Calculated properties

- C11H8N2OPbS (P-1): r²SCAN+rVV10 shifted to the HSE06 gap refractive index at 589 nm (at 35° from c) 1.78, refractive index at 589 nm (at 28° from b) 2.11, refractive index at 589 nm (at 52° from a) 2.33
- YZrZn4 (No. 47): r2SCAN resistivity times mean free path along worst axis 17.7 ×10⁻¹⁶ Ω m²
- K2MnCr2Se6 (No. 12): r²SCAN with spin–orbit coupling magnetic anisotropy constant 0.029 MJ/m³, magnetic anisotropy energy 0.016 meV per magnetic atom, spin magnetisation 0.39 T
- SrMg2Al9 (No. 166): r2SCAN interband ε2 (0.5 eV) 189, interband ε2 (0.75 eV) 103, interband ε2 (1 eV) 62, interband ε2 (1.25 eV) 41, interband ε2 (1.5 eV) 34, interband ε2 (2 eV) 26
- Nb2Ni2In (No. 136): r2SCAN plasma frequency 2.01 eV, rms Fermi velocity 2.00 ×10⁵ m/s, resistivity times mean free path 26.9 ×10⁻¹⁶ Ω m², lowest plasma frequency 1.57 eV, highest plasma frequency 2.20 eV, resistivity times mean free path along best axis 23.3 ×10⁻¹⁶ Ω m²
- LaMgAuZn2 (No. 44): r2SCAN elastic constant (C44) 36.7 GPa, elastic constant (C55) 37.3 GPa, elastic constant (C66) 23.1 GPa
- CrNi2Pt8 (No. 12): r2SCAN electrons per atom (filled shells, Cr 3d) 4.9, band centre from the Fermi level (filled shells, Cr 3d) -2.19 eV, electrons per atom (filled shells, Ni 3d) 8.7, band centre from the Fermi level (filled shells, Ni 3d) -2.19 eV, electrons per atom (filled shells, Pt 5d) 9.0, band centre from the Fermi level (filled shells, Pt 5d) -3.59 eV
- C15 ZrZn2 (No. 227): r2SCAN net moment 0.4 μB/atom; vs experiment: saturation moment per atom = 0.05667 μB (quoted from earlier work)